Calculated properties

Crystal, Space group, Method, Volume [Å³ per atom], experiment
tetragonal NiCo2Fe3, P4/mmm, GGA-PBEsol, 11.1, -
rhombohedral Al2InScO6, R3, WC, 10.0, -
trigonal Zn3Hg2CdSe3Te3, P31m, PET-OMAD-S+D3(BJ) (machine-learned potential), 27.2, -
hexagonal ordered Ta0.5Nb0.5N, P-6m2, GGA-PBEsol, 10.7, -
monoclinic Ge2BiSbSe5, Cm, DFT-LDA, 25.5, -
rhombohedral MnAsO3, R3m, PET-OMat-S (machine-learned potential), 13.6, -
tetragonal In4CuAg, I422, MACE-MPA-0 (machine-learned potential), 21.8, -
Mg2Cd2ZnHgO6, Cm, SevenNet-0+D3(BJ) (machine-learned potential), 14.3, -
bcc K, -, GGA-PBE, 64.3, "volume = 71.77 Å³/atom (66 K, diffraction)"
W3Pd3SiGe2, P-6, GGA-PBEsol, 14.8, -
CuPt-ordered GaP0.5As0.5, -, GGA-PBE, 22.3, -
Pt2BiSn, P-6m2, r²SCAN, 21.6, -
monoclinic GaInS3, C2/m, r²SCAN, 21.8, -
orthorhombic GaTiSb, Fdd2, MACE-MPA-0 (machine-learned potential), 18.1, -
orthorhombic ordered InP0.25Sb0.25As0.5, Pmm2, GGA-PBE, 30.7, -
monoclinic ordered In0.5Ga0.5N, Cm, PET-OMat-S (machine-learned potential), 13.8, -
trigonal ordered In0.25Ga0.5Al0.25Sb, P3m1, GGA-PBEsol, 30.2, -
Sc5InN6, C2/m, vdW-DF-cx, 11.5, -
PtNiGeSi, Pmn21, PET-OMat-S (machine-learned potential), 14.6, -
orthorhombic Sn2La, Cmmm, SevenNet-0 (machine-learned potential), 29.4, -
Al3InSe4, P1, r2SCAN+D4, 27.0, -
Hg2GeSe4, C2, DFT-LDA, 25.2, Hg2GeSe4 (I-4): volume = 25.93 Å³/atom (diffraction)
orthorhombic RuTiSi, Pnma, PET-OMat-S (machine-learned potential), 14.6, RuTiSi (Ima2): volume = 14.16 Å³/atom (diffraction)
ferroelectric TaLiO3, -, DFT-LDA, 10.2, volume = 10.56 Å³/atom (diffraction)
monoclinic GaAlO3, C2/m, PET-OMAD-S (machine-learned potential), 10.1, -
Ga4AlAs5, Imm2, r²SCAN, 22.8, -
tetrataenite (FeNi), -, GGA-PBEsol, 10.8, volume = 11.49 Å³/atom (diffraction)
monoclinic AuPtAg, C2/c, r²SCAN, 16.6, -
monoclinic NbZrPbSrO6, P2/m, GGA-PBEsol, 13.4, -
monoclinic InAl2B3As6, Cm, r²SCAN, 19.1, -
hexagonal MnNiGe, P63/mmc, GGA-PBE, 12.6, -
monoclinic ordered Sc0.4In0.2Al0.3Ga0.1N, Cm, GGA-PBEsol, 10.4, -